Computed values

compound, symmetry, case, functional, remark, cell volume per atom [A^3/atom], measured
orthorhombic AlAs6Ga5, "Pmm2, No. 25", -, PET-OMAD-S (machine-learned potential), -, 22.8, -
La5CoGe3, P63/mcm, -, DFT-PBE, -, 28.2, -
hexagonal InS (indium(II) sulfide), "P63/mmc, No. 194", starting from the NiAs-type structure, PBE+D3(BJ), -, 22.2, InS (Pnnm): volume = 23.29 Å³/atom (diffraction)
rhombohedral O6SiTiZn2, "R3, No. 146", -, DFT-PBEsol, -, 9.3, -
trigonal AuIn2Sb2, "P-3m1, No. 164", pressure: 2 GPa, DFT-PBE, "doubtful: the cells may differ in a second way, such as a distortion that only some of them made, so their differences needn't come from the stated change", 24.7, -
stannite CdCu2GeTe4, -, pressure: 4 GPa, DFT-PBEsol, -, 26.4, -
trigonal Mg3SSe2, "P3m1, No. 156", -, DFT-PBEsol, -, 24.9, -
tetragonal AlB3P4, "P-4m2, No. 115", -, GFN1-xTB (tight binding), -, 14.1, -
trigonal SiSn3, "P3m1, No. 156", -, PBE+D3, -, 31.9, -
monoclinic CdO2Zn, "Cm, No. 8", -3% biaxial strain parallel to (001), MACE-MPA-0 (machine-learned potential), -, 14.2, -
rhombohedral CdIrO6Sr3, "R-3c, No. 167", -1.6% biaxial strain parallel to (0001), MACE-MPA-0 (machine-learned potential), -, 14.5, -
AlBN2, P3m1, +1.2% uniaxial strain along [0001], CHGNet 0.3.0 (machine-learned potential), -, 8.2, -
hexagonal C11Ge, "P-6m2, No. 187", -, GFN1-xTB (tight binding), -, 10.6, -
rhombohedral Li8SnO6 (octalithium stannate), "R-3, No. 148", -, rigid-ion Morse (force field), -, 8.9, volume = 8.77 Å³/atom (diffraction)
trigonal TiO2 (titanium(IV) oxide), "P3221, No. 154", -1.6% [1-100] uniaxial strain, Buckingham (force field), -, 21.3, "unstrained TiO2 (P42/mnm): volume = 10.39 Å³/atom (300 K, diffraction)"
GeInSbS4, I-4m2, -, DFT-PBEsol, -, 21.7, -